DFT results

Compound & Symmetry & Case & Method & Result & observed \\
\hline
NiCuZn$_{2}$ intermetallic & P4/mmm & (110) slab, 7.7-Å-thick slab & PBEsol & density of states within about 0.2 eV of the Fermi level 0.409 states/eV per atom & - \\
Sb$_{2}$Se$_{3}$ & Pnma & - & PBE+D3(BJ) & volume 26.4 Å³/atom & volume = 26.92 Å³/atom (diffraction) \\